Computed values

GeSi2C3 in P63mc, (11-20) biaxial strain, ε = -2.4%; GGA-PBE; volume: 11 Å³ per atom
elemental cadmium in I4/mmm; PET-MAD-S 1.6 (machine-learned potential); elastic constant C11: 41.15 GPa; elastic constant C12: 46.33 GPa; elastic constant C13: 39.75 GPa; elastic constant C33: 144.2 GPa; elastic constant C44: 14.54 GPa
HfTiS4 in Cmmm; PET-OMAD-S (machine-learned potential); volume: 20 Å³ per atom
WCo3 in P63/mmc, on the lattice of WRu3; GGA-PBE; calculated band gap: 0.0 eV
SrCdOTe in Cmcm; revPBE+D3(BJ); mean electron effective mass: 0.11 electron masses
KC in I41/acd; GGA-PBEsol; lattice constant a: 7.506 Å; lattice constant c: 14.34 Å; density: 1.681 g/cm³; mean distance to the nearest neighbour: 2.114 Å; shortest distance from K to another atom: 2.962 Å [observed: a = 7.594, c = 14.664 Å (298 K, powder X-ray diffraction), density 1.62 g/cm³ (X-ray)]
W3SnS7Se in P3m1; GGA-PBEsol (remark: doubtful: it includes the strain energy of another functional's geometry); formation energy: -0.6 eV per atom
SrFe2ZrO6 in Imm2, (001) biaxial strain, ε = +1%; GGA-PBEsol; volume: 11 Å³ per atom